delafossite silver indium oxide (R3̄m) ((112̄0) in-plane biaxial strain of -0.8%) was studied in M08-SO, where its computed band gap equals 4.5 eV. In experiments on unstrained AgInO2 (3-layer polytype, R-3m), the band gap is 2.05 eV (powder, diffuse reflectance).
Ir₆WNb (P6̄m2) was studied in HISS+SOC, where its computed band gap equals 0.0 eV.
Within DFT (PBEsol), HfMg₂O₄ (C2/m) ((100) in-plane biaxial strain of -1.5%) is found to have a computed band gap of 3.8 eV.
Al₄Ag (P6̄m2) was studied in HSE06 hybrid DFT, where its computed band gap equals 0.0 eV.
Within r2SCAN meta-GGA, Sn₅SiP₆ (Cm) (remark: doubtful: the gap is so narrow that the bands may be crossed or inverted) is found to have a computed band gap of 0.1 eV.
Within RS-DDH, ordered InSe₀.₇₅S₀.₂₅ (R3m) (-1% uniaxial deformation along [112̄0]) is found to have a computed band gap of 1.4 eV.
gallium phosphide (GaP) (P6₃/mmc) (pressurized to 2 GPa) was studied in r2SCAN meta-GGA, where its computed band gap equals 0.0 eV. As measured, GaP (F-43m) at ambient pressure has a band gap of 2.27 eV.
Within TASK, ZnHgMg₄Te₆ (P3m1) is found to have a computed band gap of 1.5 eV.
PbMgS₂ (P6₃mc) was studied in HSE06 hybrid DFT, where its computed band gap equals 2.3 eV.
SnSrBa (F4̄3m) was studied in HSE06 hybrid DFT, where its computed band gap equals 0.7 eV.
CaMg2N2 (P-3m1) (-0.75% uniaxial strain along [0001]) was studied in DFT (PBEsol), where its computed band gap equals 2.2 eV. Measurements on unstrained CaMg2N2 (trigonal P-3m1) find a band gap of 3.2 eV (powder, 300 K, diffuse reflectance).
rhombohedral barium titanate (R3m) (-1.6% uniaxial deformation along [11̄00]) was studied in optB88-vdW, where its computed band gap equals 2.2 eV. When unstrained BaTiO3 (P4mm) is measured, the band gap is 3.1 eV (bulk).
Within WC, NaCsS (P6̄m2) is found to have a computed band gap of 1.9 eV.
Within LMBJ, Cs₂RbTeH (P4/mmm) is found to have a computed band gap of 3.0 eV.
Within HSE06 hybrid DFT, PdAlTe4 (C2/m) (-2.4% biaxial strain in the (001) plane, other dimensions held) is found to have a computed band gap of 0.0 eV.
Within OFR2, SnCSi (Imm2) is found to have a computed band gap of 0.0 eV.